First-principles data

beta-tin Si in I4_1/amd (biaxially strained by +2% in the (001) plane) was studied in PET-OMAD-S (machine-learned potential), where its strain energy per atom equals 7.680 meV atom⁻¹ and its average in-plane stress (σxx + σyy)/2 (tensile > 0) equals 3.959 GPa.

SrAl4 in I4/mmm (+1.5% strain applied along the [001] axis) was studied in r2SCAN meta-GGA (remark: doubtful), where its electronic density of states near the Fermi level (within about 0.2 eV) equals 0.228 states/eV per atom.

Within r2SCAN meta-GGA, ZrSiO4 in Cmmm (constrained to the ZrGeO4 lattice) is found to have an electron band mass of 0.54 m_0.

Within DFT-LDA, Sc2InAlN4 in Pmmm is found to have a cell volume per atom of 11 Å³ per atom.

Experiment gives Ta2O5 (Pmmm) a volume of 12.73 Å³/atom (diffraction). Ta2O5 in I4/mmm was studied in DFT (PBE), where its cell volume per atom equals 19 Å³ per atom.

Within DFT (PBE), Ta2CN in P-6m2 (+2.4% strain applied along the [0001] axis) is found to have a min. optical phonon freq. at Γ (imag. as negative) of 121.1 cm⁻¹.

Cd5S2SeTe2 in R3m (-2.25% uniaxial strain along [0001]) was studied in DFT-LDA, where its strain energy per atom equals 2.698 meV atom⁻¹ and its uniaxial stress (tension positive) equals -1.338 GPa.

HfSnO4 in P-4m2 was studied in GW (G0W0@PBE), where its theoretical Eg (direct) equals 3.083 eV.

Ta2Se3 in P2_1/m was studied in r2SCAN meta-GGA, where its electronic density of states near the Fermi level (within about 0.2 eV) equals 0.397 states/eV per atom.

LiGdOS in P4/nmm (+0.5% biaxial strain in the (001) plane) was studied in MACE-MPA-0 (machine-learned potential), where its cell volume per atom equals 16 Å³ per atom.

ScPb2BiO6 in P4/mmm (constrained to the ScPb2NbO6 lattice) was studied in LAK, where its theoretical VBM–CBM gap equals 0.9 eV.

Al2PSb in R3m (at 8 GPa) was studied in DFT (PBE), where its cell volume per atom equals 23 Å³ per atom.

Within EAM (force field), G-phase Zr6Co7Al16 (+0.5% strain applied along the [001] axis) is found to have a cell volume per atom of 16 Å³ per atom.

Within Stillinger-Weber (force field), Cd2Zn5S6Se in R3m (remark: without LO-TO splitting) is found to have a top zone-centre optical mode of 457 cm⁻¹.

Within MACE-MPA-0 (machine-learned potential), Ca3ZrTi2O9 in P4/mmm is found to have a min. optical phonon freq. at Γ (imag. as negative) of -208.9 cm⁻¹.

Within DFT (PBE), ordered WS1.5Se0.5 in P3m1 (remark: doubtful: it includes the strain energy of another functional's geometry) is found to have a formation enthalpy of -0.8 eV per atom.

Hf3P2S3 in P-62m (biaxially strained by +0.5% in the (0001) plane) was studied in DFT (PBE), where its lattice parameter along the a axis equals 7.148 Å, its unit-cell parameter c equals 3.557 Å, its ρ equals 7.317 g/cc, its average nearest-neighbor distance equals 2.575 Å, its shortest Hf–neighbor distance in the first coordination shell equals 2.495 Å and its maximum distance from Hf to its first-shell neighbors equals 2.815 Å.

BaSr3F8 in Pm-3m was studied in PET-MAD-S 1.6 (machine-learned potential) (remark: without LO-TO splitting), where its top zone-centre optical mode equals 354 cm⁻¹.

Within PBE+rVV10L, ordered Ta0.5Nb0.5N in P-6 (+3% [0001] uniaxial strain, lateral dimensions fixed) is found to have an electronic density of states near the Fermi level (within about 0.4 eV) of 0.140 states/eV per atom.

α-NaOH in Cmcm ((001) biaxial strain, ε∥ = +4.5%, ε⊥ = 0) was studied in DFT (PBEsol) (remark: doubtful), where its orientationally averaged effective hole mass (harmonic average) equals 1.347 m_0.

TaWSe4 in P-6m2 was studied in PBE+D3(BJ), where its c-axis resistivity–mean free path product equals 232.5 10⁻¹⁶ Ω m².

V6CoNi in Pm-3 (+3% [001] uniaxial strain, lateral dimensions fixed) was studied in DFT (PBEsol), where its average nearest-neighbor distance equals 2.377 Å, its shortest Ni–neighbor distance in the first coordination shell equals 2.576 Å and its maximum distance from Ni to its first-shell neighbors equals 2.634 Å.

LaTaN2F2 in Cmc2_1 (shear strain of +3.38% between the [001] and [010] directions) was studied in DFT (PBE), where its strain energy per atom equals 2.118 meV atom⁻¹ and its shearing stress equals 1.314 GPa.

In the lab, C (diamond, Fd-3m) at ambient pressure shows a bulk modulus of 443 GPa (298 K). C in Fd-3m (at a pressure of 1.5 GPa) was studied in DFT (PBE), where its bulk modulus B equals 438 GPa.